| formula | system | experiment | method | electron work function [eV] |
|---|---|---|---|---|
| (001) cubic CTa surface | 8.9 Å film | work function = 4.3 eV ((001) face, experiment quoted from Aizawa) | MS2 | 3.49 |